Computed values

Crystal & Symmetry & measured & Theory & Remark & Result \\
\hline
RbBi2 & Fd-3m & a = 9.609 Å (C15) & rev-vdW-DF2 & - & lattice constant a 9.575 Å \\
D03-ordered Fe3Al & - & formation enthalpy -78 kJ/mol, or -0.202 eV/atom (assessed experimental data) & PBEsol & - & formation energy -0.16 eV per atom \\
B4C & #8 & B4C (R-3m): shear modulus 185 GPa (ceramic, density 2.50 g/cm3, ultrasonic velocity), Young's modulus 450 GPa; B4C (phase not stated): Poisson's ratio 0.17 (ceramic, hot pressed, minor secondary phases, dynamic) & BLYP & - & isotropic shear modulus 204 GPa; isotropic Young's modulus 471 GPa; isotropic Poisson's ratio 0.154 \\
NiCO3 & R-3c & - & r2SCAN+D3 & D3 may have made this false; in its own antiferromagnetic order & net magnetic moment 0.00 μB per atom \\
neodymium orthoferrite (NdFeO3) & - & - & PBE0 & in its own antiferromagnetic order; 4f moments left out & net magnetic moment 0.00 μB per atom \\
GdIn3 intermetallic & #221 & a = 4.607 Å (single crystal, 295 K, X-ray diffraction) & r2SCAN & - & lattice constant a 4.632 Å \\
Pd2HfGa intermetallic & #225 & - & revPBE+D3 & - & volume 15.8 Å³ per atom \\
SmScO3 (samarium scandium oxide) & #62 & static permittivity 24 (capacitance at room temperature) & r2SCAN+D3 & - & static dielectric constant 23.1 \\